DFT results

When LaRhO3 (Pnma) is measured, the band gap is 1.6 eV. At the hybrid DFT (HSE06) level, perovskite LaRhO3 (at the r²SCAN equilibrium geometry) shows a calculated band gap of 2.13 eV.
According to hybrid DFT (HSE06), Zr5Sn3 in P6_3/mcm has a volume of 22.5 Å³ per atom.
According to BLYP, K3B6O10Cl in R3m has a calculated band gap of 5.29 eV.
In the lab, SrMgSnSe4 (Fdd2) shows a volume of 28.47 Å³/atom (293 K, diffraction). At the HSEsol level, SrMgSnSe4 in Fdd2 shows a volume of 28.1 Å³ per atom.
When Cd12Ge17B8O58 (P-4) is measured, a = 14.928, c = 4.697 Å (293 K, diffraction). According to BEEF-vdW, Cd12Ge17B8O58 in P-4 has a lattice constant a of 15.215 Å and a lattice constant c of 4.781 Å.
Experiment gives KN3 (I4/mcm) a formation enthalpy of -1.4 kJ/mol (298 K). According to PBE+D3, tetragonal KN3 in I4/mcm has a formation energy of -0.21 eV per atom.
In the lab, CsBr (Pm-3m) shows a C44 of 7.5 GPa (CsCl structure, single crystal, 298 K, adiabatic, ultrasonic). According to AM05, CsCl-type CsBr in Pm-3m has an elastic constant C33 of 27.0 GPa, an elastic constant C44 of 4.9 GPa and an elastic constant C66 of 4.9 GPa.
As measured, CdCl2 (R-3m) has a volume of 24.94 Å³/atom (diffraction). According to B3LYP, CdCl2 in R-3m (remark: it relaxed far from the starting structure) has a volume of 40.1 Å³ per atom.
In experiments on PrB6 (Pm-3m), the volume is 10.00 Å³/atom (diffraction). According to DFT-PBE, PrB6 in Pm-3m has a volume of 10.2 Å³ per atom.
When SrSe (Fm-3m) is measured, the electronic permittivity is 4.33 (rock salt (B1)). At the hybrid DFT (HSE06) level, rock-salt SrSe shows an electronic permittivity of 4.64.
In experiments on La2Zr2O7 (Fd-3m), a = 10.786 Å (pyrochlore, single crystal, X-ray diffraction). At the BLYP level, La2Zr2O7 in Fd-3m shows a lattice constant a of 10.973 Å.
In the lab, CsI (Pm-3m) shows a shear modulus of 7.37 GPa (CsCl type, 286 K, Hill average from single-crystal constants, ultrasonic pulse), a Young's modulus of 18 GPa (cubic, polycrystal, 293 K), a Poisson's ratio of 0.26 (CsCl type), a C11 of 24.46 GPa (CsCl type, single crystal, 298 K, adiabatic) and a C12 of 7.93 GPa (single crystal, 4.2 K). According to SCAN, CsCl-type CsI in Pm-3m has an isotropic shear modulus of 7.84 GPa, an isotropic Young's modulus of 19.6 GPa, an isotropic Poisson's ratio of 0.247, an elastic constant C11 of 25.3 GPa, an elastic constant C12 of 6.7 GPa and an elastic constant C13 of 6.7 GPa.